Calculated properties

Sc2OsZn (Fm-3m) by r2SCAN+rVV10 → magnetic moment 0.00 μB per atom
GaAs, doped with 10^17 cm⁻³ Sn, grown at 600 °C with anion share 0 by our DFT code (r2SCAN) (remark: in holes, at the solubility limit) → log10 of the doping limit per cm³ 17.62
langasite-type strontium tantalum gallium silicate by r²SCAN → formation energy -2.92 eV per atom
Na4BaO3 (P3m1) by PBEsol → volume 15.7 Å³ per atom
ZnTe containing 10^17.5 Cu atoms/cm³, grown at 320 °C and anion richness 1 (0 = anion-poor, 1 = anion-rich) by VASP (PBEsol) → log10 of the holes per cm³ 17.41, log10 of the solubility per cm³ 19.63, supersaturation -0.519 eV
SrCdZnF6 (Cmc2_1) by r²SCAN → formation energy -3.09 eV per atom
Li2CeAs2 (P-3m1) by HSE06 → calculated band gap 1.24 eV
MgTl (R-3m), spin polarisation off by r²SCAN → volume 25.2 Å³ per atom; vs expt.: MgTl (Pm-3m): volume = 23.88 Å³/atom (diffraction)
HS–Si–O–Si–CN dimers at +0.5% strain by VASP (PBE, initial state) → N 1s shift -0.79 eV, Si 2p shift of the left atom 0.49 eV
CaP2O4F4 (C2/c) by a calculation of Ce³⁺'s light (PBEsol ΔSCF and a learned potential's force constants) → width of each of Ce³⁺'s two emission bands at 300 K 201 meV
V3SiN (Cmcm) by r²SCAN → volume 11.2 Å³ per atom
Ga3AlAs4 (P6_3mc) by r2SCAN+rVV10 → density 4.93 g/cm³, energy above competing phases 14 meV/atom, cohesive energy 3.60 eV/atom
RbH (Pm-3m) by HSE06 → calculated least direct gap 4.30 eV; vs expt.: RbH (Fm-3m): band gap = 4.91 eV (powder, optical transmission)
SmLu2Pd2 (Cmmm) by r²SCAN → density 10.19 g/cm³, energy above competing phases 23 meV/atom, states at Fermi level 0.63 per eV per atom
Pt3Ga/Os/Ir(111) (ε = −2%, T = 150 °C) by RPBE harmonic vibrations → M-CO stretch of atop CO 450 cm⁻¹
LaPt3 (Pm-3m), (111) surface plane by r2SCAN+rVV10 → work function 3.81 eV
WS2 containing 10^20.67 Ta atoms/cm³, grown at 900 °C and anion richness 0.6 (0 = anion-poor, 1 = anion-rich) by VASP (PBEsol) (remark: an upper limit) → log10 of the compensating charge per cm³ 12
strontium gallate (SrGa2O4) (P6_322) by HSE06 → calculated band gap 4.38 eV; vs expt.: SrGa2O4 (phase not stated): optical gap = 4.7 eV (optical absorption)
Ti2Rh (I4/mmm) by r2SCAN+rVV10 → magnetic moment 0.00 μB per atom
YSbS (I4/mmm) by r2SCAN+rVV10 → formation energy -1.62 eV per atom
GaN:(Hg–O) by VASP (PBE+U) → barrier to hole capture 0.0257 eV, luminescence energy 2.59 eV, radiative electron capture coefficient 3.50 10⁻¹³ cm³/s
InPS4 (I-4), (100) surface plane by HSE06, with the vacuum from r2SCAN+rVV10 → ionisation energy by HSE06 7.14 eV, electron affinity by HSE06 3.69 eV
S-doped Al41Ga7N48 by VASP (PBEsol, Makov-Payne) → (+/−) depth -0.335 eV, correlation energy U 0.777 eV
NaCuNb2S4 (R-3m) by BEEF-vdW → formation energy -1.02 eV per atom
ZrW (Pm-3m) by r2SCAN+rVV10 → formation energy 0.32 eV per atom
SrCa2Sb2 (P-3m1) by DD-RSH-CAM with spin-orbit coupling → calculated band gap 1.93 eV
lithium aluminum disulfide (LiAlS2) (P3m1) by r²SCAN → volume 17.2 Å³ per atom
InRhV2O8 (Pmma) by r²SCAN → density 4.86 g/cm³, energy above competing phases 18 meV/atom, cohesive energy 5.38 eV/atom
lithium hexafluoroplumbate(IV) (Li2PbF6) (P-31m) by r2SCAN+rVV10 → electron effective mass 0.98 electron masses
Nb2SiTe2 (I4/mmm) by r2SCAN+rVV10 → volume 21.1 Å³ per atom
Zr3Tl2N2 (P6_3mc) by r2SCAN+rVV10 → magnetic moment 0.00 μB per atom
CuBS2 (I-42d) by r²SCAN → density 4.09 g/cm³, energy above competing phases -16 meV/atom, cohesive energy 4.44 eV/atom